Simulation summary

SiO2 (space group #180) was studied in BKS (force field) (remark: doubtful), where its relative energy E_rel (reference: Pna21 structure) equals -61.20 meV atom⁻¹.

Within SevenNet-0 (machine-learned potential), LaLuSc2O6 (space group #123) is found to have a volume of 13 Å3/atom.

In4P2AsSb (space group #115) (-1.5% biaxial strain in the (001) plane) was studied in GGA-PBEsol, where its lowest zone-center optical phonon frequency (negative if imaginary) equals 39.31 cm⁻¹.

Ti3VSi2Ge2 (space group Pmmm) (+1.6% biaxial strain in the (001) plane, other dimensions held) was studied in r²SCAN, where its mean nearest-neighbour (NN) spacing equals 2.593 Å, its smallest first-neighbour distance of vanadium equals 2.571 Å and its maximum first-shell bond length around vanadium equals 2.914 Å.

Within B3LYP, SnGeSTe (space group #160) (-3.6% biaxial strain in the (0001) plane) (remark: doubtful: the run may have ended in a false, metastable or unconverged electronic or spin state) is found to have a computed bandgap of 0.0 eV.

SnSi2Ge3 (space group #119) was studied in SCAN, where its orientationally averaged effective hole mass (harmonic average) equals 0.070 m0.

Within GGA-PBEsol, cubic perovskite SrHfO3 is found to have a Voigt–Reuss–Hill shear modulus of 105.7 GPa, a Young's modulus (Voigt–Reuss–Hill average) of 264.2 GPa, an elastic modulus C11 of 375.5 GPa, an elastic modulus C12 of 76.33 GPa and an elastic modulus C44 of 83.51 GPa. Experimentally, SrHfO3 (orthorhombic perovskite, Pnma) has a shear modulus of 87.9 GPa (ceramic, 298 K, 91% dense, ultrasonic pulse-echo) and a Young's modulus of 220 GPa (ceramic, 298 K, 91% dense, ultrasonic pulse-echo).

Within rVV10, CuH4CoO4 (space group #2) (+1.6% uniaxial strain along [100]) (remark: doubtful: the gap is so narrow that the bands may be crossed or inverted) is found to have a computed bandgap of 0.1 eV.

Within GGA-PBEsol, IrPdNi2Si4 (space group #6) is found to have a volume of 13 Å3/atom.

Within LDA, sinoite (Si2N2O) (-2% uniaxial strain along [100]) is found to have an a of 8.709 Å, a unit cell dimension b of 5.527 Å, a lattice parameter c of 4.856 Å, a calculated density of 2.847 g/cm3, a mean nearest-neighbour (NN) spacing of 1.657 Å and a smallest first-neighbour distance of silicon of 1.618 Å. In experiments on Si2N2O (Cmc21), a = 8.871, b = 5.491, c = 4.85 Å (diffraction, on the paper's own axes). In experiments on unstrained Si2N2O (orthorhombic, Cmc21), the density is 2.81 g/cm³ (theoretical density).

Ta2NbN3 (space group #174) (+1% biaxial strain in the (10-10) plane, other dimensions held) was studied in GGA-PBEsol, where its mean nearest-neighbour (NN) spacing equals 2.083 Å, its smallest first-neighbour distance of nitrogen equals 2.037 Å and its maximum first-shell bond length around nitrogen equals 2.186 Å.

Within PET-OMAD-S+D3(BJ) (machine-learned potential), gamma-CuI (space group #216) (at 8 GPa) is found to have a volume of 23 Å3/atom. In experiments on CuI (F-43m) at ambient pressure, the volume is 29.08 Å³/atom (diffraction).